* cubic GaAs, -1.2% uniaxial strain along [110]: DFT (LDA) (remark: without LO-TO splitting) ω_max(Γ) 276 cm-1; vs experimental value: unstrained GaAs (F-43m): highest zone-centre phonon 269.1 cm⁻¹ (polycrystal, 295 K, micro-Raman)
* TaSiC2 [P3m1]: DFT-PBEsol (remark: without LO-TO splitting) ω_max(Γ) 730 cm-1
* ScAlN2 [P-4m2], -1.6% biaxial strain in the (001) plane: GW (G0W0@PBE) (remark: doubtful: the pseudopotential, basis or grid may have caused an error) calculated electronic band gap 3.3 eV
* rhombohedral RbYTe2 [R-3m, No. 166]: DFT (r2SCAN) electron band mass 0.47 m_e
* rock-salt BaS [Fm-3m], +0.75% biaxial strain in the (111) plane: DFT-PBEsol volume 32 Å3/atom; vs experimental value: unstrained BaS (Fm-3m): volume 32.58 Å³/atom (diffraction)
* orthorhombic Mo2CoNi [Pmmm, No. 47]: SevenNet-0 (machine-learned potential) lowest Γ-point phonon frequency excluding acoustic modes (imaginary reported as negative) 44.75 cm-1
* hcp Ag [P63/mmc], +1% biaxial strain in the (0001) plane: PET-MAD-S 1.6 (machine-learned potential) elastic strain energy 1.625 meV per atom, half-trace of the in-plane stress tensor (compression negative) 1.444 GPa
* rhombohedral PtAu [R-3m, No. 166]: EAM (force field) (remark: without LO-TO splitting) ω_max(Γ) 144 cm-1
* rhombohedral MgSiSe3 [R-3, No. 148]: DFT-PBEsol (remark: without LO-TO splitting) ω_max(Γ) 392 cm-1
* tetragonal SrAgTeF [P4/nmm, No. 129]: DFT-PBEsol bulk modulus K 54 GPa
* B1 YAs: DFT-PBEsol electron MFP at 300 K 28.92 nm
* tetragonal RbLiO [P4/nmm, No. 129]: DFT-PBEsol bulk modulus K 12 GPa